First-principles data

| compound | space group | case | functional | remark | result | expt. |
|---|---|---|---|---|---|---|
| Pt7InSb2 | I4/mmm | - | r2SCAN+rVV10 | - | net magnetic moment μ 0.0 μB per atom | - |
| Ge1 S2 | I-42d | - | HSE06 with spin-orbit coupling where it matters, at 300 K | - | valence-band DOS effective mass m_d* from HSE06 0.98 m0 | - |
| Al1 Bi1 Cd1 Te1(11-20) slab | R3m | - | r2SCAN+rVV10 | - | surface formation energy 0.5 J/m2 | - |
| H4 Th2 Tl1 | I4/mcm | - | r2SCAN+rVV10 | - | calculated E_g 0.0 eV | - |
| L12-ordered CoPt3 | - | - | r2SCAN+rVV10 | - | net magnetic moment μ 0.8 μB per atom | saturation moment per atom 0.61 μB |
| Ca2 Cr1 Nb1 O6(11-3) slab | P21/c | - | r2SCAN+U | - | surface formation energy 1.5 J/m2 | - |
| Ca2PtN2 | I4/mmm | - | hybrid DFT (HSE06) | without spin-orbit coupling | assured m*_DOS,h (HSE06) 1.25 m0 | - |
| LiCdGaS3 | Cm | carriers: holes, per-atom: 0.05 | DFT (r2SCAN) | - | SC transition temperature (r2SCAN, hole-doped, 0.05 h⁺/atom) 0.0 K; r2SCAN-based critical temperature for superconductivity in anisotropic theory under p-type doping of 0.05 holes per atom 0.0 K; electron-phonon coupling strength calculated with r2SCAN at a hole concentration of 0.05 per atom 0.193; Allen–Dynes log-average phonon frequency (0.05 holes/atom, r2SCAN) 13.2 meV | - |
| BaHf(BO3)2 | R-3 | - | DFT (r2SCAN) | - | r2SCAN electronic dielectric constant 3.19 | - |
| Te4 Y3 | Cmmm | - | the Boltzmann equation for a metal (on r2SCAN's electron-phonon coupling, with PBEsol's spin-orbit correction) | - | 300 K mean free path of conduction electrons 10.1 nm; phonon contribution to the electrical resistivity at 300 K 33.11 μΩ-cm; ρ(300 K) for 8 nm × 8 nm wire (r2SCAN, SOC-corrected where applicable) 60.1 μΩ-cm; τ_Drude (300 K, r2SCAN, SOC-corrected where applicable) 14.1 fs; maximum-to-minimum directional resistivity ratio from r2SCAN with any spin-orbit coupling correction 1.05; r2SCAN electron-phonon resistivity at 300 K in the lowest-resistivity direction, including any SOC correction 32.29 μΩ-cm | - |
| Ge2 Ir1 La1 | Cmcm | - | DFT (r2SCAN) | - | average volume per atom 21 Å^3/atom | - |
| Cs2 Se3 Si1 | C2/m | - | AMSET without the carriers' screening of phonons (r2SCAN's bands fitted to HSE06's, with spin-orbit coupling) | - | ratio of POP to total scattering rate for electrons in the pristine crystal at T = 900 K 99 %; n-type power factor anisotropy at 900 K (AMSET, best-axis peak over worst-axis value at the same doping) 4.6; peak n-type thermoelectric power factor S²σ at 900 K along the most favorable axis, from AMSET 0.9 μW/(cm K²); electrical conductivity at an electron concentration of 10¹⁹ cm⁻³ and 900 K (AMSET) 1 S/cm; electron drift mobility μ computed using AMSET at a carrier density of 10¹⁹ cm⁻³ and 900 K 1 cm²/Vs | - |
| LiCuV2O6 | R3 | temperature: 300 | r2SCAN+U | - | lattice thermal conductivity along the most conductive direction at 300 K (BTE, r2SCAN+U) 4.02 W/mK; r2SCAN+U BTE mean phonon thermal conductivity at 300 K neglecting phonon-isotope scattering 3.47 W/mK; r2SCAN+U BTE 4ph share of heat-carrying phonon scattering at T = 300 K 14.0 %; Λ_50 (r2SCAN+U phonon BTE, 300 K) 21.0 nm; lattice thermal conductivity along the a axis at 300 K from the Boltzmann transport equation with r2SCAN+U 4.02 W/mK; lattice contribution to the thermal conductivity along b at 300 K (Peierls–Boltzmann equation, r2SCAN with a Hubbard U correction) 4.02 W/mK | - |
| Ag4SiO4 | P42/n | - | DFT (r2SCAN) | - | shear modulus G 12 GPa; Young's modulus of elasticity 34 GPa | - |
| orthorhombic ZnSnN2(110) slab | Pna21 | - | r2SCAN+rVV10 | may be polar | surface formation energy 1.8 J/m2 | - |
| Al3 Ge3 Y1 | P63mc | - | DFT (r2SCAN) | - | average volume per atom 22 Å^3/atom | - |
| B1 Bi1 O3 | P21/c | - | r2SCAN's bands fitted to HSE06's (with spin-orbit coupling) | - | HSE06+SOC band gap of the bands used 3.94 eV | - |
| Cl4 Mn1 Na2 | Pbam | - | Boltzmann equation in r2SCAN | - | r2SCAN BTE coherent share of κ_lat at 300 K 32.11 %; ⟨Γ/ω⟩ (phonon BTE, r2SCAN, 300 K) 7.62 % | - |
| Ni1 Sn3 Y3 | Imm2 | - | r2SCAN+rVV10 | - | shear modulus G 33 GPa; Young's modulus of elasticity 87 GPa | - |
| As2 B1 K3 | C2/c | - | DFT (r2SCAN) | - | aa component of the lattice thermal conductivity tensor at 300 K (BTE with r2SCAN force constants) 0.76 W/mK; component of the lattice thermal conductivity tensor along b at 300 K (DFT-r2SCAN, BTE) 0.56 W/mK; lattice thermal conductivity κ_L in the c direction at 300 K from the phonon BTE with the r2SCAN functional 0.83 W/mK; phonon mean free path at 50% cumulative lattice thermal conductivity at 300 K (BTE, r2SCAN) 11.8 nm; average lattice thermal conductivity κ_L at 300 K without isotope scattering (Boltzmann transport equation, r2SCAN) 0.70 W/mK; τ_4ph⁻¹/τ_tot⁻¹ for heat-carrying modes (r2SCAN-BTE, T = 300 K) 20.4 % | - |
| RaTeO4 | Pbcn | - | G0W0 from r2SCAN (with r2SCAN's spin-orbit coupling added) | - | calculated minimum direct band gap (G0W0+SOC) 4.89 eV; smallest vertical gap minus band gap by single-shot GW including spin-orbit effects 0.00 eV | - |
| N1 Ti1 | - | start: r²SCAN | G0W0 from r2SCAN | - | G0W0 quasiparticle weight at the Fermi level (r2SCAN starting point) 0.66; reduction in band dispersion at E_F by G₀W₀ corrections to r²SCAN 2 %; r2SCAN+G0W0 occupied QP bandwidth 8.57 eV | - |
| Mn4 Rh1 S8 | C2/m | - | DFT (r2SCAN) | - | average volume per atom 18 Å^3/atom | - |
| Be2GeSiP4 | I-4 | - | hybrid DFT (HSE06) | - | calculated E_g 1.6 eV | - |
| Cu1 Na1 Se2 | Pnnm | temperature: 600, bands: hse06, carriers: holes, doping: 19 | perturbation theory (r2SCAN) | - | ε_∞ (AMSET input) 11.5 | - |
| Ca2 Ni3 O8 | C2/m | - | Boltzmann equation in the hybrid HSE06 | - | HSE06 BTE fraction of phonon thermal conductivity arising from intermode tunneling at 300 K 1.13 %; max/min LTC anisotropy at 300 K (DFT-HSE06 + BTE) 1.73; lowest directional lattice thermal conductivity at 300 K from the Boltzmann transport equation with HSE06 14.78 W/mK; mode-averaged phonon linewidth normalized by frequency at 300 K with the HSE06 hybrid functional 0.6 %; directionally averaged HSE06 κ_L at 300 K 20.96 W/mK | - |
| Co5 Ga2 Mn1 | I4/mmm | - | DFT (r2SCAN) | - | a* minus b* in the CIE L*a*b* colour space -6.6 | - |
| Co1 Na2 O7 V2 | P-421m | - | r2SCAN+U | - | average volume per atom 14 Å^3/atom | - |
| Lu6 O12 W1 | R-3 | temperature: 300 | DFT (r2SCAN) | - | κ_L along the highest-κ direction at 300 K (r2SCAN, BTE) 4.85 W/mK; average lattice thermal conductivity κ_L at 300 K without isotope scattering (Boltzmann transport equation, r2SCAN) 4.23 W/mK; τ_4ph⁻¹/τ_tot⁻¹ for heat-carrying modes (r2SCAN-BTE, T = 300 K) 13.4 %; phonon mean free path at 50% cumulative lattice thermal conductivity at 300 K (BTE, r2SCAN) 53.6 nm; aa component of the lattice thermal conductivity tensor at 300 K (BTE with r2SCAN force constants) 3.92 W/mK; component of the lattice thermal conductivity tensor along b at 300 K (DFT-r2SCAN, BTE) 3.92 W/mK | - |
| Hf1 Mo1 N2 | P63/mmc | - | DFT (r2SCAN) | - | average volume per atom 11 Å^3/atom | - |
| Cu2 Sr1 | P6/mmm | spin-orbit: if heavy | DFT (r2SCAN) | - | ρ_el-ph (T = 300 K, lowest-resistivity direction) 6.48 μΩ-cm; maximum-to-minimum directional resistivity ratio 1.92; phonon-limited resistivity at 77 K from the Ziman formula (r2SCAN, including any spin-orbit correction) 1.45 μΩ-cm; temperature coefficient of the phonon-limited resistivity at 300 K (r2SCAN, with any spin-orbit correction) 0.350 % per K; τ_Drude (300 K, r2SCAN, SOC-corrected where applicable) 23.0 fs; Drude plasma energy at the r2SCAN level, with any correction for the spin-orbit interaction 5.25 eV | - |
| N1 Ta1 Zr1 | P4/nmm | - | DFT (PBEsol) | - | mass per unit volume 11.18 g/cm³; decomposition energy (negative if stable) 32 meV/atom; electronic DOS g(E_F) 0.50 per eV per atom | - |